Formula  Space group  System  Method  Remark  Result  experiment
TiPtSi2  Pmmm  -  r2SCAN  -  distance from titanium to the furthest atom in its first coordination sphere 2.840 Å  -
AuSbS  C2/m, no. 12  -  HSE06  doubtful: it includes the strain energy of another functional's geometry  heat of formation -0.05 eV/atom  -
Ga5Al3Te3Se5  P3m1  -  HSE06+D3  -  theoretical band gap 1.24 eV  -
Cs4TlSb3  Pmm2  -  PET-MAD-S 1.6 (machine-learned potential)  -  lowest optical-branch frequency at the BZ center (negative for an imaginary mode) 12.81 cm⁻¹  -
Ag4Co  Ibam  -  PET-OMat-S (machine-learned potential)  -  G_VRH 17.68 GPa; VRH-averaged elastic modulus E 49.81 GPa; ν_VRH 0.409; v_L (polycrystal) 3.447 km/s; shear sound speed (polycrystalline) 1.354 km/s; elastic-constant Debye temperature T_D 178.1 K  -
Sc4Ag2LiAl  R-3m, no. 166  -  PET-OMat-S (machine-learned potential)  -  B_0 65 GPa  -
C2N2Se4  P2_1/c, no. 14  -  HISS  -  theoretical E_g^dir 3.252 eV  -
AgC2N3  Pnma, no. 62  under an applied pressure of 8 GPa  M06-HF  -  theoretical E_g^dir 10.48 eV  -
HfZrAg  Immm, no. 71  -  r2SCAN  -  heat of formation -0.11 eV/atom  -
Na2ScTiO4  P2/m, no. 10  +0.8% equibiaxial strain in (001)  r2SCAN  -  a-axis length 5.419 Å; b lattice parameter 3.114 Å; cell parameter along the c axis 5.666 Å; calculated density 3.718 g/cm^3; mean nearest-neighbour distance 2.174 Å; min. Ti–1NN distance 2.095 Å  -
AlNi5  Cmmm, no. 65  -  optPBE-vdW  -  density of states N(E) averaged over approximately E_F ± 0.2 eV 1.125 states/eV per atom; spin polarization near the Fermi level -39.53 %; max. atomic spin moment m_s 0.254 μ_B  -
ScIn2YN4  Pmm2  -  r2SCAN  -  theoretical E_g^dir 1.965 eV  -
CaZrSeO6  P312, no. 149  under biaxial strain of +1.6% in the (11-20) plane, other dimensions fixed  PBEsol  -  E(ε) − E(0) 3.840 meV per atom; mean in-plane stress σ_∥ (positive = tensile) 3.344 GPa  -
Br3F  Cmc21  at 2 GPa  HSE06+BSE  -  binding energy of the lowest zero-momentum exciton 1.221 eV; E_X (lowest bright state) 2.374 eV  -
BaYBS4  C2/m, no. 12  keeping the BaBiBS4 lattice  HSE06  -  theoretical E_g^dir 2.790 eV  -
Ta2W3  R-3m, no. 166  under uniaxial strain of -3% in the [0001] direction  r2SCAN  -  mean transverse strain ε_trans 1.062 %  -
MoVSeTe3  P3m1, no. 156  -  HSE06  -  magnetization M 0.19 μ_B/atom  -
RuCuF6  P-31c, no. 163  keeping the RuAgF6 lattice  PBEsol  -  max. atomic spin moment m_s 1.589 μ_B  -
FeCo2Ni  I-4m2, no. 119  +1.6% equibiaxial strain in (001)  LDA  -  cell volume per atom 10.3 Å^3/atom  -
BeMg3S2Se2  R3m, no. 160  -  PBEsol  -  cell volume per atom 22.0 Å^3/atom  -
PtNi2CuGa4  P4mm, no. 99  -  LDA  -  density of states N(E) averaged over approximately E_F ± 0.2 eV 0.365 states/eV per atom  -
SrCaIrRh3  R3m  +3% biaxial strain in the (11-20) plane, other dimensions held  r2SCAN  -  mean nearest-neighbour distance 2.865 Å; min. Ca–1NN distance 3.177 Å; distance from calcium to the furthest atom in its first coordination sphere 3.389 Å  -
brannerite-type ZnV2O6  C2/m, no. 12  +3% equibiaxial strain in (010)  MS1  -  theoretical E_g^dir 2.642 eV  unstrained ZnV2O6 (C2/m): smallest direct gap = 2.6 eV (powder, diffuse reflectance)
LiRuBi2O6  R3, no. 146  -  PBEsol  not the ground state  max. atomic spin moment m_s 1.624 μ_B  -
CsGeBiI6  P312, no. 149  -  HSE06+BSE  -  binding energy of the lowest zero-momentum exciton 0.784 eV; E_X (lowest bright state) 2.519 eV  -
CuInSeS  C2, no. 5  P1 configuration, 50% heteroatomic pairs  PET-OMat-S (machine-learned potential)  -  B_0 54 GPa  -
HfSiO4  Cmmm, no. 65  keeping the TiSiO4 lattice  PBE0  -  theoretical E_g^dir 4.129 eV  -
RbAgRuCl6  P312  -  PBEsol  -  max. atomic spin moment m_s 1.196 μ_B  -
tetragonal HfO2  -  under uniaxial strain of -0.8% in the [110] direction  HSE06  -  theoretical band gap 6.36 eV  unstrained HfO2 (monoclinic, P21/c): band gap = 5.8 eV
Sr3Bi2Se6  R-3m, no. 166  under uniaxial strain of -2.4% in the [1-100] direction  rev-vdW-DF2  -  electron band mass 0.22 m₀  -
ordered Al0.25In0.75Br3  C2, no. 5  +2.4% equibiaxial strain in (100)  rev-vdW-DF2  -  E(ε) − E(0) 4.927 meV per atom; mean in-plane stress σ_∥ (positive = tensile) 1.123 GPa  -
A15 Nb3Au  -  -  HSEsol  -  density of states N(E) averaged over approximately E_F ± 0.2 eV 1.223 states/eV per atom; ν_VRH 0.380; v_L (polycrystal) 4.930 km/s; shear sound speed (polycrystalline) 2.172 km/s; elastic-constant Debye temperature T_D 282.7 K  Debye temperature = 280 K (A15, calorimetric)